{"formula": "Mo₂N₃W", "sg": "C2/m", "case": "C2/m ordering, 50% unlike pairs", "xc": "optB88-vdW", "remark": "doubtful: it includes the strain energy of another functional's geometry", "E_form [eV/atom]": -0.5}
{"formula": "CN₂NbW₂", "sg": "Cm", "case": "biaxial ε_∥ = +1.5%, (001) plane", "xc": "GGA-PBEsol", "atomic volume [Å³ per atom]": 11}
{"formula": "NbO₆ScSr₂", "sg": "P4/mmm", "xc": "MACE-MPA-0 (machine-learned potential)", "remark": "without LO-TO splitting", "top zone-centre optical mode [cm^-1]": 759}
{"formula": "WMo2S6", "case": "sheet", "xc": "GGA-PBEsol", "calculated minimum direct energy gap [eV]": 1.750}
{"formula": "HfWC2", "sg": "P4/mmm", "xc": "GGA-PBEsol", "bulk modulus B_0 [GPa]": 321}
{"formula": "hexagonal dicobalt germanide", "sg": "P6₃/mmc", "case": "5 GPa", "xc": "GGA-PBEsol", "atomic volume [Å³ per atom]": 11}
{"formula": "CoFe₂Pd", "sg": "P4/mmm", "case": "biaxial ε_∥ = -0.5%, (001) plane", "xc": "GGA-PBEsol", "atomic volume [Å³ per atom]": 12}
{"formula": "O₆RbW₂", "sg": "Fd3̄m", "case": "biaxial ε_∥ = -1.6%, (001) plane", "xc": "LDA", "volumetric mass density [g/cc]": 6.939, "average distance from each atom to its closest neighbor [angstrom]": 2.044, "minimum first-shell distance around O [angstrom]": 1.900, "maximum first-shell O–neighbour separation r_max [angstrom]": 1.914, "out-of-plane strain ε_⊥ for the (001) orientation [%]": 1.159}
{"formula": "orthorhombic magnesium silicon nitride", "sg": "Pna2₁", "xc": "TASK", "calculated bandgap [eV]": 5.8, "experiment": "band gap = 5.6 eV (wurtzite-type superstructure, orthorhombic, powder, X-ray absorption and emission spectroscopy)"}
{"formula": "MoS₄Ti", "sg": "P6̄m2", "case": "6 GPa", "xc": "GFN1-xTB (tight binding)", "atomic volume [Å³ per atom]": 16}
{"formula": "HfSSe₃Sn", "sg": "P3m1", "xc": "LDA", "atomic volume [Å³ per atom]": 23}
{"formula": "VF2", "sg": "P42/mnm", "xc": "r2SCAN0", "calculated bandgap [eV]": 4.3}
{"formula": "HfTiCr2N4", "sg": "P2/m", "xc": "r²SCAN", "remark": "doubtful: it includes the strain energy of another functional's geometry", "E_form [eV/atom]": -1.4}
{"formula": "ordered Ge₀.₅Si₀.₅O₂", "sg": "C222₁", "xc": "GGA-PBE", "E_form [eV/atom]": -2.2}
{"formula": "V3Te2Se", "sg": "P-6m2", "xc": "GGA-PBE", "remark": "doubtful: it includes the strain energy of another functional's geometry", "E_form [eV/atom]": 0.0}
{"formula": "ordered Cd₀.₅Hg₀.₅Se", "sg": "P4̄m2", "case": "biaxial ε_∥ = +0.5%, (001) plane", "xc": "PBE+D3(BJ)", "strain energy per atom [meV atom⁻¹]": 0.107, "average in-plane stress (σ_xx + σ_yy)/2 (tensile > 0) [GPa]": 0.144}